Formula; Space group; System; Theory; Remark; Result; expt.
intermetallic AuAg; Pm-3m; -; WC; -; density of states N(E) averaged over approximately EF ± 0.2 eV 0.294 states/eV per atom; -
wurtzite aluminum arsenide; P6_3mc; +3.6% biaxial strain in the (10-10) plane; r2SCAN; -; average volume per atom 24 Å^3/atom; unstrained AlAs (F-43m): volume 22.67 Å³/atom (diffraction)
Pb2ZrNbO6 (lead zirconium niobium oxide); P4/mmm; +3% uniaxial strain along [110]; PBEsol; doubtful; strain energy per atom 5.523 meV per atom; -
Ge1 Ni1 Pt1 Si1; P2_1; -; PET-OMat-S (machine-learned potential); without LO-TO splitting; maximum zone-center phonon frequency (no LO-TO splitting) 356 1/cm; -
MoCr3; Cmmm; +1% uniaxial strain along [010]; SevenNet-l3i5 (machine-learned potential); -; "strain energy per atom 0.674 meV per atom; uniaxial tensile stress (negative in compression) 1.738 GPa"; -
AgIn5Te8 (silver indium telluride); C2; -; PBEsol; -; average volume per atom 34 Å^3/atom; -
Li9 N1 P2; R-3m; +3% biaxial strain in the (10-10) plane; optB86b-vdW; -; CBM effective mass 0.39 m0; -
EuCdZnP2 (europium cadmium zinc phosphide); P3m1; -3% biaxial strain in the (11-20) plane; PBEsol; -; magnetic moment per atom 1.4 μB per atom; -